crystal; space group; system; functional; remark; electron work function [eV]; experiment
Al2Ti; Cmmm, no. 65; (010) surface, 18.1 Å slab; DFT (PBEsol); -; 4.3; -
nickel monoaluminide; R-3m, no. 166; (10-10) surface, 5.5 Å slab; DFT (PBE); -; 4.1; NiAl (CsCl structure (B2), Pm-3m): work function = 4.81 eV ((110) face, photoemission low-energy cutoff)
AlRh3; P63/mmc, no. 194; (0001) surface, 8.6 Å slab; r2SCAN meta-GGA; -; 4.7; -
NiCoSi2; Pmc21, no. 26; (010) surface, 5.7 Å slab; r2SCAN meta-GGA; -; 4.3; -
SbVS4; P2/m, no. 10; two-dimensional (2D) nanosheet, number of layers: 2; rVV10; doubtful; 5.8; -
elemental ruthenium; -; (001) slab, around 9 angstroms thick, outermost ruthenium swapped out for iridium; DFT (PBE); -; 5.4; -
ZnCuAgPt; Pmm2, no. 25; (110) surface, 8.9 Å slab; optB86b-vdW; doubtful: the k-mesh, or the interpolation on it, may be too coarse; 5.0; -
molybdenum monophosphide; P63/mmc, no. 194; (10-10) surface, 8.3 Å slab; revPBE; -; 4.9; -
CuSn; -; (10-10) slab, around 7 angstroms thick, outermost tin swapped out for gold; DFT (PBEsol); -; 4.9; -
manganese monophosphide; -; (001) slab, around 9 angstroms thick, outermost phosphorus swapped out for antimony; RPBE; -; 4.6; -
Al6Co; Immm, no. 71; (010) surface, 5.6 Å slab; DFT (PBE); -; 4.4; -
InAgAu3; P3m1, no. 156; (11-20) surface, 6.9 Å slab; DFT (PBE); -; 4.6; -
Nb3HfN4; Imm2, no. 44; (100) surface, 6.0 Å slab; DFT (PBE); -; 3.8; -
ScBiSeTe2; -; neutral Va(Bi) defect in a sheet, 20-atom host supercell; DFT (PBE); doubtful; 5.3; -
NiAs-type VP; P63/mmc; (10-10) surface, 13.4 Å film; DFT (PBEsol); -; 4.8; -
NiTiSi2; Pmn21, no. 31; (100) surface, 7.6 Å slab; DFT (PBEsol); -; 4.3; -
RuSrBaO4; I4mm, no. 107; (100) surface, 9.7 Å slab; DFT (PBEsol); -; 3.0; -
rutile iridium(IV) oxide; -; (100) surface, 11.2 Å slab; DFT (PBE); -; 6.1; -
L11 CuNi; -; (10-10) surface, 5.0 Å slab; DFT-LDA; -; 5.1; -
ThSb2; P4/nmm; (100) surface, 4.4 Å film; DFT (PBEsol); -; 4.9; -
niobium(IV) selenide; P63/mmc, no. 194; two-dimensional (2D) nanosheet, number of layers: 4; PBE+D3(BJ); doubtful; 5.6; -
rock-salt InSe; Fm-3m; (110) surface, 8.4 Å film; PW91; -; 4.3; InSe (R3m): work function = 4.5 eV ((001) face, XPS secondary-electron cutoff)
B20 manganese silicide; P213, no. 198; (001) surface, 9.0 Å slab; DFT-LDA; -; 4.3; -
tricobalt tetraselenide; -; (001) slab, ≈11-Å-thick layer; DFT (PBEsol); -; 5.1; -